Calculated properties

Formula & Symmetry & System & Method & Result & experimental value \\
\hline
MgTe (magnesium telluride) & #225 & - & r2SCAN-L & atomic volume 25.9 Å^3/atom & MgTe (P63mc): volume = 32.42 Å³/atom (diffraction) \\
V3GaO8 & Cm & -3.6% uniaxial strain along [010], other dimensions held & DFT (PBEsol) & magnetic moment 0.17 Bohr magnetons per atom & - \\